DFT results

## Hf2SiGe in Amm2
DFT-r2SCAN results
average DOS within approximately ±0.2 eV of the Fermi level: 0.243 states/eV per atom
Drude ħω_p (rms average over x, y and z): 3.460 eV
direction-averaged ρλ: 26.69 10⁻¹⁶ Ω m²

## antifluorite K2O
DFT-r2SCAN results
remark: without LO-TO splitting
top zone-centre optical mode: 217 cm⁻¹

## Al2 O3 in R-3, No. 148
DFT-HSE06 results
calculated minimum vertical band gap: 7.953 eV
measured: Al2 O3 (α (sapphire), R-3c): band gap = 8.8 eV

## CaMg2H6 in P4/mmm, +2.4% biaxial strain in the (110) plane
DFT-PBEsol results
remark: without LO-TO splitting
top zone-centre optical mode: 1595 cm⁻¹

## ordered Zr0.5Ti0.5GeSb in P4mm, No. 99
optB86b-vdW results
calculated bandgap energy: 0.00 eV

## ordered Mg0.25Hg0.75Se0.25Te0.75 in R3m, No. 160
PET-MAD-S 1.6 (machine-learned potential) results
second-order elastic constant C44: 9.96 GPa
VRH Poisson's ratio: 0.359
polycrystalline longitudinal sound velocity: 2.908 km/s
vt (polycrystal): 1.365 km/s
elastic Debye temperature θD: 141.9 K

## Al1 O6 Sc1 Zn3 in R3m, No. 160
DD-r2SCANH results
calculated minimum vertical band gap: 5.079 eV

## In1 Ir2 Zr1 in I4/mmm, No. 139
PET-OMAD-S (machine-learned potential) results
ΔHf: -0.60 eV/atom

## ordered Hf0.5Zr0.5V5 in C2/m, No. 12, (001)-plane biaxial strain: -1.6%
MACE-MPA-0 (machine-learned potential) results
atomic volume: 14.8 Å³/atom

## Zn4Se3Te in I-42m
DFT-r2SCAN results
hole effective mass (harmonic mean over directions): 0.265 m_e

## delafossite CuAlO2 in R-3m, No. 166
DFT-r2SCAN results
lowest Γ-point phonon frequency excluding acoustic modes (imaginary reported as negative): 157.5 cm⁻¹
average high-frequency dielectric constant: 5.252
long-wavelength refractive index n∞ averaged over polarisation directions: 2.292
birefringence (ne − no): -0.358
measured: electronic permittivity = 5.1 (single crystal, in the basal plane, fit to refractive-index dispersion from interference fringes)

## Se1 Ti2 in P63/mmc, No. 194, (0001)-plane biaxial strain: -2.4%
WC results
calculated bandgap energy: 0.00 eV